formula; space group; system; functional; remark; result; experiment
K2Mn2STeSe; #8; -; r2SCAN; -; net magnetization 1.43 μ_B/atom; -
HfZr2N; Immm; -; PET-OMat-S (machine-learned potential); -; "GH 36.96 GPa; VRH-averaged elastic modulus E 101.4 GPa; Hill-averaged Poisson ratio 0.371; aggregate compressional wave velocity VP 4.582 km/s; vt (polycrystal) 2.072 km/s; θD from elastic constants 265.0 K"; -
La2NiCu; P21/m; -; vdW-DF2; doubtful: it includes the strain energy of another functional's geometry; ΔEf -0.29 eV/atom; -
SnWSSe3; #6; -; r²SCAN+rVV10; -; cell volume per atom 23.6 A^3/atom; -
MnFeCoNi; #160; (0001) plane strained biaxially by +3%; PBEsol; -; "average DOS within approximately ±0.2 eV of the Fermi level 1.405 states/eV per atom; ⟨vF⟩ 2.425 10⁵ m/s; spin polarization around the Fermi energy -13.17 %; largest single-site spin moment (m_max) 2.330 Bohr magnetons; E(ε) − E(0) 27.11 meV/atom; direction-averaged in-plane stress σip (positive for tension) 12.96 GPa"; -
Ni2AgCu5; #12; (010) plane strained biaxially by -2%; HISS; -; net magnetization 0.22 μ_B/atom; -
Ba2Nb3O8; #12; -; r2SCAN; -; "density ρ 5.583 g cm⁻³; mean nearest-neighbor separation 2.115 Å; unit-cell parameter a 12.58 Å; lattice parameter b 6.391 Å; unit-cell edge length c 5.339 Å; interaxial angle β in the conventional cell 109.2 deg"; -
PuNTe; #129; (001) plane strained biaxially by +1%; PBEsol; -; "average DOS within approximately ±0.2 eV of the Fermi level 1.711 states/eV per atom; spin polarization around the Fermi energy 75.52 %; largest single-site spin moment (m_max) 3.938 Bohr magnetons; E(ε) − E(0) 2.060 meV/atom; direction-averaged in-plane stress σip (positive for tension) 2.006 GPa"; -
Sc4Ni6SnGe3; #6; at 4.5 gigapascals; mBEEF; -; average DOS within approximately ±0.4 eV of the Fermi level 0.612 states/eV per atom; -
Mg3P2; #12; -; SevenNet-l3i5 (machine-learned potential); -; ΔEf -0.64 eV/atom; Mg3P2 (cubic, Ia-3): formation enthalpy -466 kJ/mol
TiSTe; #156; (0001) plane strained biaxially by +1.2%; rev-vdW-DF2; -; cell volume per atom 23.5 A^3/atom; -
TaCu2Al5; I4/mmm; -; HSE06; -; average DOS within approximately ±0.2 eV of the Fermi level 0.306 states/eV per atom; -
UPtGe; P-62m; -; PET-OMat-S (machine-learned potential); -; cell volume per atom 19.9 A^3/atom; UPtGe (Imm2): volume 19.36 Å³/atom (diffraction)
Ge2Ga2S5; #164; (0001) plane strained biaxially by -2.4%; r²SCAN+rVV10; -; "average DOS within approximately ±0.2 eV of the Fermi level 0.129 states/eV per atom; E(ε) − E(0) 10.57 meV/atom; direction-averaged in-plane stress σip (positive for tension) -3.927 GPa"; -
half-Heusler TiNiGe; -; ε_[111] = +1.6%, uniaxial; SevenNet-l3i5 (machine-learned potential); -; "E(ε) − E(0) 1.645 meV/atom; uniaxial normal stress (compression negative) 2.245 GPa"; -
CF5NS2; #2; -; r²SCAN0; -; theoretical electronic band gap 5.71 eV; -
ZrNbAg6; #38; -; PBEsol; -; cell volume per atom 17.6 A^3/atom; -
HgS; Pm-3m; on the lattice of PbS; r2SCAN; -; theoretical electronic band gap 0.00 eV; unstrained HgS (red HgS, P3121): band gap 2.1 eV
PbHg3S2Se2; #25; atomic ordering with Aem2 symmetry; r2SCAN; -; cell volume per atom 30.0 A^3/atom; -
Pb4CdS3Se2; #107; -; PBEsol; -; ΔEf -0.52 eV/atom; -
V6Ga2C; #139; (100) plane strained biaxially by -1.5%; PBEsol; -; cell volume per atom 12.5 A^3/atom; -
Nb3CrAl2C2; P3m1; -; SevenNet-0 (machine-learned potential); -; ΔEf -0.47 eV/atom; -
Se; #20; -; rev-vdW-DF2; -; cell volume per atom 28.2 A^3/atom; Se (P21/c): volume 30.13 Å³/atom (diffraction)
GaAl2P3; #156; ε_[0001] = -0.8%, uniaxial; r2SCAN; without LO-TO splitting; highest phonon wavenumber at q = 0 (without LO–TO splitting) 457 cm-1; -
SnBiO4; I-4m2; -; r2SCAN; -; average DOS within approximately ±0.2 eV of the Fermi level 0.259 states/eV per atom; -
SrCaAl2O5; Cm; -; r2SCAN; -; optical transition energy (median) 11.14 eV; -
Ba8Cd3Cu3Zn2; #1; -; PBEsol; -; theoretical electronic band gap 0.00 eV; -
anatase-type SnO2; I41/amd; -; r2SCAN; -; cell volume per atom 13.6 A^3/atom; SnO2 (P42/mnm): volume 11.92 Å³/atom (diffraction)
ScPtPd2; #123; -; HSE06; -; lowest q = 0 optical phonon frequency ν_opt (minus sign if imaginary) 123.5 cm-1; -
Hf2ZrSe5Te; #156; -; r²SCAN+rVV10; -; "unit-cell parameter a 3.795 Å; unit-cell edge length c 18.93 Å; density ρ 6.827 g cm⁻³; mean nearest-neighbor separation 2.698 Å"; -
K2SiAsP; #46; [001] axis strained by -2.4%, remaining dimensions unchanged; r2SCAN; -; "E(ε) − E(0) 2.235 meV/atom; uniaxial normal stress (compression negative) -1.049 GPa"; -
baddeleyite-type ScOF; -; +2% (001) biaxial strain, out-of-plane dimension fixed; r2SCAN; -; direction-averaged in-plane stress σip (positive for tension) 6.861 GPa; -